| Crystal | Symmetry | System | Functional | Remark | Result | observed |
|---|---|---|---|---|---|---|
| As1 Ga2 In1 N2 | Imm2, no. 44 | - | DFT-PBEsol | - | V/N 15.6 Å^3/atom | - |
| Hg1 S2 Se2 Zn3 | R3m, no. 160 | - | Stillinger-Weber (force field) | - | isotropic shear modulus μ (Hill approximation) 29.64 GPa; E$_{Hill}$ 78.32 GPa; elastic constant C$_{11}$ 112.1 GPa; elastic constant C$_{12}$ 52.85 GPa; elastic constant C$_{13}$ 50.95 GPa; elastic constant C$_{33}$ 124.6 GPa | - |
| nickel zinc telluride (NiZnTe) | P4/nmm, no. 129 | - | DFT (r2SCAN) | - | c-axis resistivity–mean free path product 49.30 10⁻¹⁶ Ω m² | - |
| lithium thioindate (LiInS$_2$) | P-4m2, no. 115 | - | DFT (LDA) | - | formation energy -1.03 eV/atom | - |
| Ba1 S1 Se2 | P-42$_1$m, no. 113 | -3% [100] uniaxial strain, lateral dimensions fixed | HISS | - | calculated energy band gap 2.30 eV | - |
| hafnium molybdenum nitride (HfMoN$_2$) | Pmmn, no. 59 | - | DFT-PBEsol | - | formation energy -1.11 eV/atom | - |
| intermetallic MgAg$_2$Sn | P4/mmm, no. 123 | - | LAK | - | density of states within about 0.2 eV of the Fermi energy 0.308 states/eV per atom | - |
| MnP-type WP | Pnma | +4.5% biaxial strain in the (001) plane, other dimensions held | hybrid DFT (HSE06) | - | density of states within about 0.2 eV of the Fermi energy 0.320 states/eV per atom; ΔE vs. the undeformed cell 80.20 meV atom⁻¹; average in-plane stress (tensile positive) 17.78 GPa | - |
| Ce2FeCo3P4 | C222 | - | optB86b-vdW | doubtful: it includes the strain energy of another functional's geometry | formation energy -1.02 eV/atom | - |
| cadmium manganese sulfide (Cd$_2$MnS$_3$) | P6$_3$mc, no. 186 | +1% biaxial strain parallel to (11-20) | DFT-PBEsol | not the ground state | maximum spin magnetic moment on a single atom 4.255 μB; ΔE vs. the undeformed cell 1.171 meV atom⁻¹; average in-plane stress (tensile positive) 0.809 GPa | - |
| copper selenite (CuSeO$_3$) | P-1, no. 2 | - | rVV10 | not the ground state | V/N 14.3 Å^3/atom | CuSeO3 (P21/c): volume = 13.36 Å³/atom (diffraction) |
| magnesium thorium bromide (MgThBr$_6$) | C2/m, no. 12 | - | rVV10 | - | CBM effective mass 1.41 m_0 | - |